Calculated properties

At the PET-MAD-S 1.6 (machine-learned potential) level, cesium sodium scandium chloride double perovskite (biaxial ε_∥ = +2%, (001) plane) shows a volume of 29.8 Å³/atom.

According to PET-OMAD-S+D3(BJ) (machine-learned potential), C16H10HgN4S4 (C2) has a volume of 11.5 Å³/atom. In the lab, it shows a volume of 12.51 Å³/atom (105 K, diffraction).

At the PET-OMat-S (machine-learned potential) level, Ag2GeSiTe4 (Fmm2) (-2% axial strain in the [001] direction) shows a volume of 31.7 Å³/atom.

According to r2SCAN, PbZn4Se5 (I4/mmm) has a volume of 21.2 Å³/atom.

According to PBEsol, MgZnSnO4 (Cm) (remark: doubtful: two programs disagree under PBEsol) has a volume of 12.7 Å³/atom.

At the PET-MAD-S 1.6+D3(BJ) (machine-learned potential) level, BaLa2Nb2O9 (I4/mmm) (-0.5% uniaxial strain along [100]) shows a volume of 13.9 Å³/atom.

At the r2SCAN level, Ag2IrBr6 (Fm-3m) shows a volume of 27.0 Å³/atom.

At the PBEsol level, ZrNb2Ti3Ge2Si (Amm2) (+2.4% biaxial strain in the (010) plane) shows a volume of 16.9 Å³/atom.

At the SevenNet-l3i5 (machine-learned potential) level, CrPt2Cu (P4/mmm) shows a volume of 13.6 Å³/atom.

At the PET-MAD-S 1.6+D3(BJ) (machine-learned potential) level, GaBN2 (P-6m2) (under 2 GPa pressure) shows a volume of 11.7 Å³/atom.

According to r²SCAN+D3(BJ), titanium aluminum carbide 312 (P6_3/mmc) (biaxial ε_∥ = -3%, (11-20) plane) has a volume of 11.9 Å³/atom.

According to PBEsol, Ta8Co (I4/mmm) (biaxial ε_∥ = -3%, (001) plane) has a volume of 16.3 Å³/atom.